Simulation summary

At the hybrid DFT (HSE06) level, MgAg2Al2 (C2/m) (+3.6% biaxial strain in the (001) plane) shows a computed band gap of 0.00 eV. At the GW (G0W0 from HSE06) level, the scandium gallium oxide Sc<sub>3</sub>GaO<sub>6</sub> (P-3m1, No. 164) (on the lattice of Sc3InO6) shows a computed E<sub>g</sub> (direct) of 4.182 eV. According to DFT (PBEsol), the calcium manganese antimonide CaMn<sub>2</sub>Sb<sub>2</sub> (P2<sub>1</sub>/m, No. 11) has a polycrystalline longitudinal sound velocity of 3.951 km/s, a v<sub>t</sub> (polycrystal) of 2.242 km/s and a Debye temperature from elastic constants of 269.8 K. At the r²SCAN+rVV10 level, the lithium calcium antimonide Li<sub>4</sub>CaSb<sub>2</sub> (R-3m, No. 166) shows a computed E<sub>g</sub> (direct) of 2.003 eV. According to DFT (LDA), the magnesium indium oxide Mg<sub>2</sub>In<sub>2</sub>O<sub>5</sub> (R3m, No. 160) has a hole effective mass (harmonic mean over directions) of 2.287 m_0. At the WC level, Zn3CdO4 (Pmmm) (remark: doubtful: it includes the strain energy of another functional's geometry) shows a formation energy of -1.21 eV atom⁻¹. At the hybrid DFT (HSE06) level, Mg<sub>2</sub>S<sub>3</sub>O (P2<sub>1</sub>, No. 4) shows a computed band gap of 2.82 eV. At the hybrid DFT (HSE06) level, KTlInTaSe4 (I222) shows a formation energy of -0.83 eV atom⁻¹. According to DFT (r2SCAN), Ga2Sc3N5 (R3m) (remark: without LO-TO splitting) has a maximum zone-center phonon frequency (no LO-TO splitting) of 720 cm-1. As measured, BaZnOS (Cmcm) has a volume of 19.47 Å³/atom (240 K, diffraction). According to DFT (PBEsol), BaZnOS (P3m1) has a volume of 20.8 Å^3/atom. At the DFT (PBEsol) level, SrBiAsO<sub>6</sub> (P312, No. 149) (-2.4% biaxial strain in the (0001) plane) shows a strain energy of 14.24 meV per atom and a ⟨σ<sub>∥</sub>⟩ (tension positive) of -6.816 GPa. According to DFT (r2SCAN), intermetallic NiAu<sub>3</sub>In<sub>2</sub> (P-3m1, No. 164) has a volume of 17.6 Å^3/atom. At the DFT (r2SCAN) level, the scandium molybdenum carbide ScMoC<sub>2</sub> (P6<sub>3</sub>/mmc, No. 194) shows a cell length a of 3.122 Å, a c of 10.49 Å, a volumetric mass density of 6.182 g/cc and an average nearest-neighbor distance of 2.201 Å. According to DFT (r2SCAN), intermetallic Ag<sub>2</sub>CuAl (Pmmm, No. 47) has a DOS near E<sub>F</sub> (about ±0.2 eV) of 0.263 states/eV per atom and an average v<sub>F</sub> of 11.48 10⁵ m/s. According to hybrid DFT (HSE06), intermetallic CdZn<sub>2</sub>Ga (P4/mmm, No. 123) (on the lattice of AuZn2Ga) (remark: doubtful) has an average v<sub>F</sub> of 13.77 10⁵ m/s. Measurements on MgSe (zincblende, F-43m) at ambient pressure find a band gap of 4.0 eV. According to PBE0, rock-salt MgSe (Fm-3m) (at 6 GPa) has a computed band gap of 3.52 eV. At the DFT (PBEsol) level, Cs<sub>2</sub>ZnGeCl<sub>6</sub> (Fm-3m, No. 225) shows an electron effective mass of 0.30 m_0. According to HSE06+D3, ordered In<sub>0.5</sub>Ga<sub>0.5</sub>Se<sub>0.5</sub>Te<sub>0.5</sub> (P3m1, No. 156) (-1.5% biaxial strain in the (0001) plane, other dimensions held) has a computed E<sub>g</sub> (direct) of 1.037 eV, a strain energy of 4.105 meV per atom and a ⟨σ<sub>∥</sub>⟩ (tension positive) of -1.422 GPa. At the DFT (r2SCAN) level, intermetallic Au<sub>5</sub>Ni (P4/mmm, No. 123) shows a DOS near E<sub>F</sub> (about ±0.2 eV) of 0.431 states/eV per atom. According to rev-vdW-DF2, Sn3Ge2S10 (P-3m1) (-0.8% biaxial strain in the (0001) plane) has a computed E<sub>g</sub> (direct) of 0.907 eV. At the DFT (PBEsol) level, MgLiCuZn (F-43m) (remark: without LO-TO splitting) shows a maximum zone-center phonon frequency (no LO-TO splitting) of 359 cm-1. According to rMS-RPBEl, Mg<sub>2</sub>OS (I-42d, No. 122) (remark: doubtful: it includes the strain energy of another functional's geometry) has a formation energy of -1.88 eV atom⁻¹. As measured, unstrained MoAs2 (C2) has a volume of 16.77 Å³/atom (diffraction). According to HISS, the molybdenum arsenide MoAs<sub>2</sub> (C2/m, No. 12) (-1.6% biaxial strain in the (001) plane) has a volume of 15.9 Å^3/atom. According to DFT (r2SCAN), SrGe<sub>2</sub>Bi (P4/mmm, No. 123) has a formation energy of -0.17 eV atom⁻¹.